Computed values

When AlGa2P3 in P3m1, trigonal (biaxial ε∥ = +2%, (0001) plane) is calculated with CHGNet 0.3.0 (machine-learned potential) (remark: without LO-TO splitting), the highest zone-center phonon is 281 cm-1.
We ran PET-MAD-S 1.6 (machine-learned potential) on YGa2AlN4 in I-4m2 (remark: without LO-TO splitting) and found that its highest zone-center phonon is 716 cm-1.
When ordered Cd0.5Zn0.5Se0.5Te0.5 in P3m1, trigonal (uniaxial strain ∥ [11-20]: +1.6%, transverse dimensions constant) is calculated with SevenNet-0 (machine-learned potential) (remark: without LO-TO splitting), the highest zone-center phonon is 175 cm-1.
When CRu3Zr in Pm-3m, cubic (P = 4 GPa) is calculated with PBE+rVV10L (remark: without LO-TO splitting), the highest zone-center phonon is 545 cm-1.
When GaN6Sc2Y3 in P3m1, trigonal is calculated with PET-OMat-S (machine-learned potential) (remark: without LO-TO splitting), the highest zone-center phonon is 595 cm-1.
We ran r2SCAN+rVV10+SOC on t-Te (remark: without LO-TO splitting) and found that its highest zone-center phonon is 134 cm-1. Experimentally, Te (P3121) has a highest zone-centre phonon of 141.2 cm⁻¹ (powder, Raman).
When Cd2PbSe3 in Imm2, orthorhombic is calculated with SevenNet-l3i5 (machine-learned potential) (remark: without LO-TO splitting), the highest zone-center phonon is 166 cm-1.
We ran PBE on a nanosheet of HfSTe (ε_biax = -0.5% in plane) (remark: without LO-TO splitting) and found that its highest zone-center phonon is 286 cm-1.
When F5Nb in I4/m, tetragonal (lattice parameters set to BiF5 values) is calculated with PBE+D3(BJ) (remark: without LO-TO splitting), the highest zone-center phonon is 681 cm-1.
When ordered Cs0.5Rb0.5Cl in P4/mmm, tetragonal is calculated with PBE (remark: without LO-TO splitting), the highest zone-center phonon is 143 cm-1.
We ran PET-MAD-S 1.6 (machine-learned potential) on PtPdSi in F-43m (remark: without LO-TO splitting) and found that its highest zone-center phonon is 312 cm-1.
We ran MACE-MPA-0 (machine-learned potential) on Co6MnO8 in R-3m, rhombohedral (remark: doubtful; without LO-TO splitting) and found that its highest zone-center phonon is 567 cm-1.
When Ba2O6ReTl in Fm-3m, cubic is calculated with SevenNet-0 (machine-learned potential) (remark: without LO-TO splitting), the highest zone-center phonon is 722 cm-1.
When NiRu in P4/mmm, tetragonal is calculated with PBE (remark: without LO-TO splitting), the highest zone-center phonon is 234 cm-1.
When CsCuN2Sn in P-4m2, tetragonal is calculated with PET-OMat-S (machine-learned potential) (remark: without LO-TO splitting), the highest zone-center phonon is 383 cm-1.
When zinc blende ZnS in F-43m is calculated with LDA (remark: without LO-TO splitting), the highest zone-center phonon is 292 cm-1. In the lab, it shows a highest zone-centre phonon of 278 cm⁻¹ (at 16 K, by Raman scattering).